Calculated properties

Formula, Space group, System, Theory, Remark, Result, expt.
InBP2, R3m, "(0001) in-plane biaxial strain of -3.6%, no out-of-plane cell relaxation", PET-OMAD-S (machine-learned potential), -, strain energy 26.46 meV per atom; average in-plane stress (tensile positive) -6.985 GPa, -
LaOCl, P4/nmm, -, DFT (LDA), -, lattice parameter a 4.034 Å; cell parameter along the c axis 6.763 Å; calculated density 5.744 g/cc; mean NN distance 2.585 Å, "a = 4.119, c = 6.883 Å, density 5.41 g/cm³"
SnZnGe2N4, Cm, -, vdW-DF, doubtful: the gap is so narrow that the bands may be inverted, electron effective mass 0.43 m0, -
Ti2VMoS8, P3m1, -, optB88-vdW, -, electronic density of states near the Fermi level (within about 0.4 eV) 0.319 states/eV per atom; near-EF spin polarization -5.22 %; maximum local spin moment 0.736 μ_B, -